First-principles data

GaAlAs2 (Pmc21) | PBEsol+D3(BJ) | calculated Eg^dir: 1.089 eV
Mg3CdHg2Te6 (Pm) | PW91 | calculated Eg^dir: 0.474 eV
C (Fd-3m) | r²SCAN+rVV10 | calculated Eg^dir: 5.842 eV [measured: smallest direct gap = 7.3 eV (diamond, 298 K)]
WSSe (R3m) | HSE06@PBE | calculated Eg^dir: 2.371 eV [measured: WSSe (alloy, P63/mmc): optical gap = 1.77 eV (1 layer, micro-photoluminescence peak)]
InGaS2 (R3m) | PBE+D3(BJ) | calculated Eg^dir: 0.946 eV
NaBaCeSbO6 (F-43m), -1.5% uniaxial strain along [111] | r²SCANh | calculated Eg^dir: 3.427 eV
GaAlPSb (Cm) | HSE06@PBE | calculated Eg^dir: 1.077 eV
WMoS3Te (P3m1), (0001) in-plane biaxial strain of -1.5% | LDA | calculated Eg^dir: 1.078 eV